Simulation summary

r²SCAN+D3(BJ)-ATM gives BeS2 (Pa-3) a calculated lowest direct band-gap energy E_dir of 1.821 eV. HSE06+D3 predicts that AlGaTe2 (P-6m2, no. 187) has a calculated lowest direct band-gap energy E_dir of 1.847 eV. HSE06 hybrid DFT predicts that HgZnO2 (I-42d) (on the lattice of CdZnO2) has a calculated lowest direct band-gap energy E_dir of 0.299 eV. HSE06 hybrid DFT gives InAl4SbAs4 (R3m) (+1% biaxial strain in the (11-20) plane) a calculated lowest direct band-gap energy E_dir of 1.170 eV, an elastic strain energy of 2.197 meV/atom and a half-trace of the in-plane stress tensor (compression negative) of 1.382 GPa. GW (G0W0@r²SCAN) predicts that In2Sc2YN5 (C2/m, no. 12) has a calculated lowest direct band-gap energy E_dir of 2.499 eV. mTASK gives SnPbSeTe (Amm2, no. 38) (biaxially strained by +2% in the (010) plane) a calculated lowest direct band-gap energy E_dir of 1.071 eV. GW (G0W0@r²SCAN) gives HgPb2O2I2 (C2/m, no. 12) a calculated lowest direct band-gap energy E_dir of 3.151 eV. HSE06 hybrid DFT gives Bi2ZnSr2 (Cmc2_1, no. 36) a calculated lowest direct band-gap energy E_dir of 0.387 eV. HSE06 hybrid DFT predicts that PbAg2MgSe4 (I-42m, no. 121) (remark: doubtful) has a calculated lowest direct band-gap energy E_dir of 0.279 eV. HSEsol predicts that BiSc2KO6 (R3, no. 146) (at p = 8 GPa) has a calculated lowest direct band-gap energy E_dir of 2.909 eV. r2SCAN meta-GGA predicts that delafossite silver aluminium oxide (R-3m, no. 166) (-1.5% axial strain in the [1-100] direction) has a calculated lowest direct band-gap energy E_dir of 3.317 eV. DD-r²SCANH+SOC predicts that CaSbO2Cl (P2_1/m, no. 11) (biaxially strained by -1% in the (001) plane) has a calculated lowest direct band-gap energy E_dir of 6.034 eV. B3PW91 gives SiZr2TiO8 (Cmm2, no. 35) a calculated lowest direct band-gap energy E_dir of 4.135 eV. rMGGAC predicts that SnAl2ZnN4 (I-4, no. 82) has a calculated lowest direct band-gap energy E_dir of 2.450 eV. GW (G0W0@r²SCAN) predicts that KInW2O8 (P-3m1) (on the lattice of RbInW2O8) has a calculated lowest direct band-gap energy E_dir of 6.912 eV. HSE06 hybrid DFT gives GaIn2YN4 (P-42m, no. 111) (lattice fixed to that of YScIn2N4) a calculated lowest direct band-gap energy E_dir of 1.772 eV. HSE06 hybrid DFT predicts that K5H4F (Immm, no. 71) has a calculated lowest direct band-gap energy E_dir of 4.822 eV. DFT (PBEsol) gives Cs2TlVSe4 (I-42m) a calculated lowest direct band-gap energy E_dir of 1.617 eV. DFT (PBEsol) gives AlBNP (Pmc21) a calculated lowest direct band-gap energy E_dir of 0.917 eV. HSE06 hybrid DFT gives Mg2BeHgZn2Te6 (C2) (+6.75% shear strain between [100] and [010]) a calculated lowest direct band-gap energy E_dir of 1.839 eV. HSE06 hybrid DFT gives Ga4InP5 (I-4m2, no. 119) (lattice fixed to that of InGa4As5) a calculated lowest direct band-gap energy E_dir of 1.468 eV. DFT (PBEsol) predicts that Mg3S2Se (Immm) has a calculated lowest direct band-gap energy E_dir of 2.242 eV. DFT (PBEsol) gives silver selenogallate (I-42d, no. 122) (lattice fixed to that of AgGaS2) a calculated lowest direct band-gap energy E_dir of 0.683 eV. In experiments on unstrained AgGaSe2 (I-42d), the band gap is 1.7 eV (optical absorption edge). HISS gives Cu2GeO3 (Imm2) (remark: doubtful) a calculated lowest direct band-gap energy E_dir of 2.272 eV. HSE06 hybrid DFT gives AgBi4LaS8 (R3m, no. 160) a calculated lowest direct band-gap energy E_dir of 2.264 eV. HSE06 hybrid DFT gives Pd2Cl5F3 (Cm, no. 8) (biaxially strained by -3.6% in the (001) plane) a calculated lowest direct band-gap energy E_dir of 1.270 eV. DFT (PBEsol) predicts that SnHfSi2O8 (Cmm2) (on the lattice of SnGeSi2O8) has a calculated lowest direct band-gap energy E_dir of 3.193 eV. HSE06+D3(BJ) gives bismuth selenide bromide (R3m, no. 160) a calculated lowest direct band-gap energy E_dir of 1.834 eV. Measurements on BiSeBr (Pnma) find a smallest direct gap of 1.54 eV (film, room-temperature photoluminescence peak). HISS gives AlGa2AsSb2 (P3m1, no. 156) a calculated lowest direct band-gap energy E_dir of 0.320 eV. HSE06 hybrid DFT gives Na2LaBiTeS3 (Pm) a calculated lowest direct band-gap energy E_dir of 2.669 eV. r2SCAN meta-GGA gives chalcopyrite cadmium silicon diphosphide (uniaxial strain ∥ [110]: +3.6%, transverse dimensions constant) a calculated lowest direct band-gap energy E_dir of 1.511 eV. In experiments on unstrained CdSiP2 (chalcopyrite, I-42d), the smallest direct gap is 2.71 eV (90 K, thermoreflectance). r2SCAN meta-GGA gives TiAu3NaTe4 (P-43m, no. 215) a calculated lowest direct band-gap energy E_dir of 1.316 eV.